Calculated properties

HfNbCN (space group P3m1) was studied in DFT-PBEsol, where its electronic DOS in a window of about ±0.2 eV centered on the Fermi energy equals 0.176 states/eV per atom and its mean Fermi velocity ⟨vF⟩ equals 4.974 10⁵ m/s. CaMn2As2O10 (space group Fddd) was studied in DFT-r2SCAN, where its maximum local spin moment equals 3.210 μB. PdSc2SnO6 (space group P-6m2) was studied in DFT-PBEsol, where its theoretical energy gap equals 0.00 eV. ZrHfGeN (space group R3m) (+3% uniaxial strain along [0001]) was studied in DFT (LDA), where its electronic DOS in a window of about ±0.2 eV centered on the Fermi energy equals 0.378 states/eV per atom and its mean Fermi velocity ⟨vF⟩ equals 6.606 10⁵ m/s. the Cu-In-Sn compound Cu4In3Sn (space group Pmm2) (+2.4% uniaxial strain along [001], other dimensions held) was studied in DFT-PBE (remark: doubtful), where its energy relative to the unstrained structure equals 3.790 meV atom⁻¹. EuScMn4P4 (europium scandium manganese phosphide) (space group P2/m) (+1.6% uniaxial strain along [010]) was studied in DFT-PBEsol, where its magnetic moment per atom equals 1.41 μ_B/atom. In the lab, Si3N4 (P63/m) shows a volume of 10.39 Å³/atom (200 K, diffraction). willemite-II Si3N4 was studied in LAK, where its average volume per atom equals 9.6 A^3/atom. Within PBE0@PBE, SrPbF4 (strontium lead fluoride) (space group R-3m) is found to have a theoretical energy gap of 6.72 eV.